InAl$_{3}$N$_{3}$As [P3m1, #156] (+3% biaxial strain in the (0001) plane) was studied in LAK, where its calculated bandgap energy equals 0.0 eV.
Within MACE-MPA-0 (machine-learned potential), SmSbTe [P4/nmm] (+1% biaxial strain in the (110) plane) is found to have a volume of 30 Å³ per atom.
Sr$_{2}$CaO$_{3}$ [P$\bar{3}$m1, #164] (-1.2% biaxial strain in the (0001) plane) was studied in GW (G0W0 from PBE), where its calculated smallest direct gap equals 5.419 eV.
Within HSE06@PBE, a two-dimensional crystal of HfSe$_{2}$ (+0.8% uniaxial strain in its plane, at right angles to a shortest lattice vector) is found to have a calculated bandgap energy of 1.2 eV.
Within PBE+D3(BJ), NbW2MoS8 [Imm2] (-1.5% uniaxial strain along [001]) is found to have a volume of 17 Å³ per atom.
Within DFT (PBEsol), Cs2CoSiO4 [Cmc21] (spins ferromagnetic) is found to have a total magnetic moment per atom of 0.4 μB/atom.
Within PBE+U, RbTlV$_{2}$O$_{6}$ [Pm, #6] is found to have a total magnetic moment per atom of 0.0 μB/atom.
LiV$_{2}$ZnO$_{6}$ [R3, #146] was studied in PBE+U, where its unit-cell parameter a equals 5.036 Å and its length of lattice vector c equals 14.06 Å.
Within GFN1-xTB (tight binding), 8H-SiC [P63mc] (-3% uniaxial strain along [0001]) is found to have a calculated smallest direct gap of 2.847 eV. When unstrained SiC (cubic, F-43m) is measured, the smallest direct gap is 6.0 eV (300 K).
Within PW91, Pb$_{3}$Se$_{2}$Te [P$\bar{6}$m2, #187] is found to have a calculated bandgap energy of 0.8 eV.
Ga4Sb3Bi [Cm] was studied in DFT (PBEsol), where its volume equals 29 Å³ per atom.
Within AM05, TiSiO$_{4}$ [P2, #3] (remark: doubtful) is found to have a hole effective mass m$_{h}$* harmonically averaged over directions of 2.027 mₑ.
La2 Ni1 O6 Ru1 [P4/mmm] was studied in DFT (PBEsol), where its heat of formation equals -2.2 eV/atom.
B$_{6}$P$_{3}$AsSb$_{2}$ [Pm, #6] was studied in DFT (PBEsol), where its calculated smallest direct gap equals 0.522 eV.
BiSbTe$_{3}$ [C2, #5] was studied in SevenNet-l3i5 (machine-learned potential) (remark: doubtful: it relaxed to a cell whose proportions differ from the given one's by over 8%; without LO-TO splitting), where its highest phonon wavenumber at q = 0 (without LO–TO splitting) equals 140 cm-1. In experiments on BiSbTe3 (alloy, R-3m), the highest zone-centre phonon is 155.5 cm⁻¹ (Raman).
TaW [Cmme] (+1% biaxial strain in the (100) plane) was studied in PET-OMAD-S (machine-learned potential), where its volume equals 17 Å³ per atom.
KLiNb$_{2}$O$_{6}$ [R3m, #160] was studied in SCAN, where its calculated smallest direct gap equals 2.499 eV.
A two-dimensional crystal of Ga$_{2}$STe$_{2}$ was studied in HSE03 (remark: doubtful: this k-mesh is coarse for a metal), where its work function Φ equals 5.6 eV.
cubic SrZrO$_{3}$ [Pm$\bar{3}$m, #221] was studied in DFT (PBEsol), where its unit-cell parameter a equals 4.134 Å, its theoretical density equals 5.333 g cm⁻³, its mean NN distance equals 2.238 Å, its minimum first-shell distance around Sr equals 2.923 Å and its d$_{max}$ from Sr to its first coordination shell equals 2.923 Å. Experimentally, it has a = 4.154 Å (cubic perovskite, high-temperature phase, stable above 1360 K) and a density of 5.48 g/cm³ (cubic, theoretical density).
MoCrO$_{3}$F$_{2}$ [P2$_{1}$/m, #11] was studied in PBE+U, where its total magnetic moment per atom equals 0.6 μB/atom.
Within DFT (PBEsol), Co2PI [R-3m] (on the lattice of Fe2PI) is found to have a mean NN distance of 2.367 Å and a mean distance d$_{avg}$ of the 3 nearest atoms from the Co site of 2.201 Å.
Within DFT (PBE), SnGe [Fmmm, #69] is found to have a softest optical mode frequency at q = 0 (negative if unstable) of 32.43 cm-1.
Pb$_{2}$AsI [Amm2, #38] (at 2 GPa) was studied in HSE06@PBE, where its calculated smallest direct gap equals 0.655 eV.
MnCoPt$_{3}$Ni$_{3}$ [P$\bar{4}$m2, #115] (-2.25% biaxial strain in the (001) plane) was studied in DFT-LDA, where its unit-cell parameter a equals 3.539 Å, its length of lattice vector c equals 7.547 Å, its theoretical density equals 15.37 g cm⁻³, its mean NN distance equals 2.503 Å, its minimum first-shell distance around Co equals 2.503 Å and its d$_{max}$ from Co to its first coordination shell equals 2.646 Å.
AgInSe$_{2}$ [P4/mmm, #123] (on the lattice of AgBiSe2) was studied in DFT (PBE), where its mean NN distance equals 2.880 Å and its mean distance d$_{avg}$ of the 6 nearest atoms from the In site equals 2.941 Å.
Hf4ZnSn [C2/m] was studied in PET-OMat-S (machine-learned potential), where its volume equals 21 Å³ per atom.
Within r2SCAN meta-GGA, wurtzite CdO [P6$_{3}$mc, #186] is found to have a volume of 16 Å³ per atom. When CdO (Fm-3m) is measured, the volume is 12.94 Å³/atom (diffraction).
ScAl$_{3}$N$_{4}$ [C2/m, #12] (on the lattice of GaAl3N4) was studied in GLLB-SC, where its calculated bandgap energy equals 3.9 eV.
HfZr3Ti2N6 [Amm2] (+1.5% biaxial strain in the (001) plane) was studied in r2SCAN meta-GGA, where its DOS near E$_{F}$ (about ±0.4 eV) equals 0.370 states/eV per atom, its strain energy E$_{s}$ equals 8.893 meV atom⁻¹ and its avg. in-plane stress (+ = tension) equals 8.661 GPa.
Within MACE-MPA-0 (machine-learned potential), Fe$_{2}$Co$_{4}$SbSi [R$\bar{3}$m, #166] is found to have a softest optical mode frequency at q = 0 (negative if unstable) of 98.42 cm-1.
MgZn$_{4}$Te$_{5}$ [R3m, #160] was studied in DFT (PBE), where its volume equals 30 Å³ per atom.
In$_{2}$NP [P3m1, #156] was studied in r2SCAN meta-GGA, where its DOS near E$_{F}$ (about ±0.2 eV) equals 0.100 states/eV per atom.